DFT results

Ga5N2As3 (space group Cm), neutral Vac(As) defect (site 1 of 2), simulation box of 30 atoms | GGA-PBEsol | calculated gap between filled and empty levels 0.000 eV
Ga3PSb2 (space group P3m1), neutral Ga(i) defect, simulation box of 24 atoms | GGA-PBEsol | density of states within about 0.4 eV of the Fermi level 0.137 states/eV per atom
α-germanium(II) sulfide, ultrathin sheet, 2L | LDA | electron affinity 3.6 eV [experimental value: GeS (Pnma): electron affinity 4.11 eV (photoemission ionisation energy minus band gap)]
PtNiSi2 (space group Pmn21), (100) surface, 3.5 Å film | GGA-PBE | surface energy 1.5 J/m²
GeSiN2O (space group Cc) | r2SCAN+rVV10 (remark: doubtful: it includes the strain energy of another functional's geometry) | energy of formation -1.3 eV per atom
CuInSSe (space group P3m1) | MS2 | density of states within about 0.2 eV of the Fermi level 0.154 states/eV per atom | mean Fermi velocity 2.745 10⁵ m/s
NbZrCN (space group P4/mmm) | TPSS | density of states within about 0.4 eV of the Fermi level 0.359 states/eV per atom
AgBS2 (space group I-42d) | RPBE (remark: doubtful: it includes the strain energy of another functional's geometry) | energy of formation -0.2 eV per atom